Computed values

At the GGA-PBEsol level, Cd substituting for Al in PtAuAl4 [P4/mmm] (1 in 16) shows an energy of substitution of 1.0 eV. According to DD-RSH-CAM, substitutional palladium on the titanium site (Pd_Ti) in ilmenite-type zinc metatitanate (1 in 8) has a calculated max. energy gap near EF of 5.057 eV and a calculated ε(lowest unoccupied) − ε(highest occupied) of 5.057 eV. Experimentally, undoped ZnTiO3 (R-3) has a band gap of 3.1 eV. According to LDA, AgBiSTe [P4/nmm, tetragonal] has a D(E) averaged from about 0.2 eV below to about 0.2 eV above EF of 0.118 states/eV per atom. According to r²SCAN, Bi2Pd [Fm-3m, cubic] has an E_form of -0.2 eV per atom. According to r²SCAN, Zn substituting for Ga in RuIr6Ga [P4/mmm] (1 in 4) has a unit-cell edge length a of 3.831 angstrom, a c-axis length of 7.683 angstrom, a mean distance between the dopant and its 12 nearest neighbours of 2.733 angstrom and a relative change in volume per atom of -0.106 %. At the r²SCAN level, substitutional strontium on the calcium site (Sr_Ca) in Ca2IrSn8 [P4/mmm, tetragonal] (1 in 8) shows an energy of substitution of -0.1 eV. According to HSE, substitutional cadmium on the indium site (Cd_In) in InSn [P-6m2, hexagonal] (1 in 18) has an energy of substitution of 0.1 eV. According to HISS, the (110) surface plane of MgZn2Te3 [C222_1, orthorhombic] (17.7 Å film) has a calculated direct band gap of 2.931 eV. According to GGA-PBEsol, the (001) surface plane of tetragonal gadolinium niobate (8.3 Å film) has a surface energy γ of 0.9 J/m^2. At the PET-MAD-S 1.6 (machine-learned potential) level, HfPt8 [I4/mmm, tetragonal] shows a minimum optical phonon frequency ω_min at the Γ point (imaginary modes negative) of 80.47 cm^-1. According to r²SCAN, a (001) film of IrSbAs (about 9 Å thick (on the ordered crystal's own axes), with P for the outermost As) has an E_vac − EF of 4.8 eV. According to GGA-PBEsol, the (10-10) surface plane of K5LiSb2 [R-3m, rhombohedral] (5.1 Å film) has an E_vac − E_VBM of 1.9 eV. At the HISS level, Rb2LiCrBr6 [P-3m1, trigonal] shows a maximum atom-resolved spin moment of 3.052 μ_B. At the rVV10 level, the (110) surface of CaC4O4 [I41/amd] (4.9 Å film) (remark: doubtful: it includes the strain energy of another functional's geometry) shows a surface energy γ of 0.5 J/m^2. At the LDA level, a sheet of Sn2HfSiO6 [R3] (3 layers) (remark: doubtful) shows an electron affinity (EA) of 2.7 eV. According to GGA-PBEsol, the (001) surface of InSeO3F [P-1] (13.1 Å film) has an average nearest-neighbor distance of 1.855 angstrom, a z_max − z_min of the slab's atomic positions of 12.08 angstrom and a shortest interatomic distance of 1.694 angstrom. According to HISS, the (100) surface of GaAlNAs [Pmn21] (5.2 Å film) has a calculated direct band gap of 2.148 eV. At the r²SCAN level, the neutral hydrogen interstitial (H_i) in Ca2Ir4ZnGa3 [P-4m2, tetragonal] (40-atom cell) shows a D(E) averaged from about 0.4 eV below to about 0.4 eV above EF of 0.356 states/eV per atom. According to HSE03, HfZrNbN2 [R3m, rhombohedral] has a D(E) averaged from about 0.4 eV below to about 0.4 eV above EF of 0.309 states/eV per atom. According to HSE, sodium fluorotitanate [P-31m, trigonal] has a unit-cell edge length a of 5.401 angstrom, a c-axis length of 4.656 angstrom, a density ρ of 2.934 g/cc, an average nearest-neighbor distance of 1.973 angstrom and a mean interatomic distance between sodium and its 6 nearest neighbouring atoms of 2.314 angstrom. Experiment gives Na2TiF6 (hexagonal, P-3m1) a density of 2.78 g/cm³. According to GGA-PBEsol, RaAg2SiS4 [I222] has a median optical transition energy E_med of 5.564 eV. At the MS-B86bl level, quaternary Heusler MnRhCoSn shows a net spin moment of 1.3 μB/atom. In experiments on it, the saturation moment per atom is 1.208 μB (5 K, SQUID magnetometry). According to optB88-vdW, a neutral platinum self-interstitial (Pt_i) in Zr6PtGe2 [P31m, trigonal] (27-atom cell) has a D(E) averaged from about 0.4 eV below to about 0.4 eV above EF of 0.897 states/eV per atom. At the v2-sregTM level, Sr6S5Se [C2/m, monoclinic] shows a harmonic average of the effective mass of holes over crystal directions of 0.548 mₑ.